Calculations on a zinc-on-palladium substitution in GaMnPd2 [P4/mmm, no. 123] (substituted fraction x = 1/16) with DFT-PBEsol yield a density of states within about 0.4 eV of the Fermi level of 0.527 states/eV per atom, a spin polarisation near the Fermi level of -55.94 %, a net spin moment of the cell of 32.25 μB and a largest spin moment on one atom of 3.797 μB.

Calculations on the (110) surface plane of BaS3V [C222_1, no. 20] (22.9 Å thick film) with DFT-r2SCAN (remark: doubtful: the result may have an error that comes from the set-up or the analysis) yield an ionization energy of 3.80 eV.

Calculations on a titanium-on-zirconium substitution (next to 6 S) in a sheet of Hf3S8Te2Zr2 (substituted fraction x = 1/4) with DFT-r2SCAN yield a work function of 5.23 eV.

With DFT-HSE06, we obtain for the (100) surface plane of Al3In2N5 [C2, no. 5] (3.6 Å thick film) a calculated smallest direct gap of 1.138 eV.

With r2SCAN+D3(BJ)-ATM, we obtain for a nitrogen-on-oxygen substitution in CdGeO6Te [P312, no. 149] (substituted fraction x = 1/18) a substitution energy of 4.49 eV.

Calculations on a phosphorus-on-carbon substitution in BC4N4Tl [C2/c, no. 15] (substituted fraction x = 1/16) with DD-RSH-CAM yield a calculated widest gap near the Fermi level of 4.469 eV, a calculated gap between filled and empty levels of 4.469 eV, a net spin moment of the cell of 1 μB and a largest spin moment on one atom of 0.518 μB.

With DFT-PBEsol, we obtain for the (010) surface plane of C4GeSi3Sn2 [Imm2, no. 44] (6.9 Å thick film) a surface energy of 1.34 J/m².

Calculations on Cd4ZnO5 [R3m] with DFT-HSE06 yield a calculated widest gap near the Fermi level of 1.117 eV and a calculated gap between filled and empty levels of 1.117 eV. As measured, Cd0.8Zn0.2O (alloy, Fm-3m) has an optical gap of 2.52 eV (film, Optical gap).

Calculations on the (10-10) surface plane of AsPdRh [P-62m, no. 189] (5.6 Å thick film) with r2SCAN+D3(BJ) yield a work function of 4.66 eV.

Calculations on a neutral germanium vacancy (site 2 of 7) in Ge7Si [Pm, no. 6] (calculated in a cell of 32 atoms) with DFT-r2SCAN (remark: doubtful: the moment doesn't fit the electron count, so bands are partly filled on this k-mesh) yield a calculated gap between filled and empty levels of 0.000 eV.

Calculations on In5Se3Y4 [C2/m, no. 12] with SevenNet-l3i5 (machine-learned potential) yield a formation energy of -0.94 eV per atom.

Calculations on a tantalum-on-vanadium substitution in 1T-S2V (substituted fraction x = 1/9) with DFT (LDA) yield a density of states within about 0.4 eV of the Fermi level of 0.680 states/eV per atom, a spin polarisation near the Fermi level of 10.05 %, a net spin moment of the cell of 4.629 μB and a largest spin moment on one atom of 0.610 μB.

Calculations on Sc4Zn [I4/mmm, no. 139] with GAM yield a density of states within about 0.2 eV of the Fermi level of 1.329 states/eV per atom.

Calculations on the (100) surface plane of GeVY [P4/nmm, no. 129] (5.8 Å thick film) with DFT-r2SCAN (remark: doubtful) yield a density of states within about 0.2 eV of the Fermi level of 0.554 states/eV per atom, a spin polarisation near the Fermi level of -13.62 % and a largest spin moment on one atom of 1.879 μB.

With N12, we obtain for HfN6NbTi4 [P4mm, no. 99] a density of states within about 0.4 eV of the Fermi level of 0.435 states/eV per atom.

With PET-OMAD-S (machine-learned potential), we obtain for the (110) surface plane of AuV8 [I4/mmm, no. 139] (18.8 Å thick film) a surface energy of 2.93 J/m².